We ran PBEsol on CN3Ti4 in Pm-3m, cubic and found that its volume is 9 Å^3/atom.

When HgTe (mercuric telluride) in F-43m, cubic (P = 2 GPa) is calculated with PBEsol+D3(BJ), the volume is 32 Å^3/atom. Measurements on HgTe (F-43m) at ambient pressure find a volume of 34.01 Å³/atom (diffraction).

We ran PET-MAD-S 1.6 (machine-learned potential) on B2 MgY in Pm-3m and found that its volume is 28 Å^3/atom. When it is measured, the volume is 27.20 Å³/atom (diffraction).

We ran PBEsol on CuScO2 (copper scandium oxide) in R-3m, rhombohedral and found that its volume is 11 Å^3/atom. As measured, CuScO2 (P63/mmc) has a volume of 12.78 Å³/atom (200 K, diffraction).

When Ru3Ta in Pm-3m, cubic is calculated with r²SCAN, the volume is 15 Å^3/atom.

When Mo3Ni in Pm-3m, cubic is calculated with SCAN, the volume is 14 Å^3/atom.

When wurtzite ZnO in P63mc is calculated with LDA+U, the volume is 11 Å^3/atom. Experiment gives ZnO (P63mc) a volume of 11.90 Å³/atom (293 K, diffraction).

We ran PBEsol on tetragonal lanthanum dicarbide (+1% axial strain in the [110] direction) and found that its volume is 17 Å^3/atom. Experiment gives unstrained LaC2 (I4/mmm) a volume of 16.95 Å³/atom (diffraction).